Crystal & Space group & System & Functional & K$_0$ [GPa] & measured \\
\hline
hafnium diselenide (HfSe$_2$) & #194 & - & PBE+D3(BJ) & 40 & - \\
LaSnPt$_2$ & #123 & - & DFT (PBE) & 102 & - \\
rock-salt indium(III) nitride & - & - & r2SCAN meta-GGA & 186 & bulk modulus = 170 GPa \\
GaAlBN3 & P3m1 & - & PET-OMAD-S (machine-learned potential) & 221 & - \\
PbFe$_2$SnO$_6$ & #225 & - & PET-OMat-S (machine-learned potential) & 138 & - \\
zinc-blende tin carbide & - & - & PET-OMat-S (machine-learned potential) & 119 & - \\
Ba$_2$ZrNbO$_6$ & #225 & - & DFT (PBE) & 159 & - \\
NbRu$_2$Ag & #225 & - & PET-MAD-S 1.6 (machine-learned potential) & 210 & - \\
fct CoPt & - & - & DFT (PBEsol) & 253 & - \\
Y$_2$PdInGe$_4$ & #123 & - & PET-OMAD-S (machine-learned potential) & 84 & - \\
KNa4AgSb2 & R-3m & - & SevenNet-0+D3(BJ) (machine-learned potential) & 22 & - \\
wurtzite aluminum arsenide & #186 & at the lattice parameters of GaAs & CHGNet 0.3.0 (machine-learned potential) & 58 & unstrained AlAs (F-43m): bulk modulus = 75.3 GPa \\
NbTiN$_2$ & #187 & - & PET-OMAD-S (machine-learned potential) & 272 & - \\
NbSi4C5 & P3m1 & - & PET-OMAD-S (machine-learned potential) & 205 & - \\
Zn3STe2 & P3m1 & - & PET-OMAD-S+D3(BJ) (machine-learned potential) & 60 & - \\
cadmium telluride (CdTe) & - & - & DFT (PBE) & 35 & bulk modulus = 42 GPa (zincblende, powder, high-pressure XRD) \\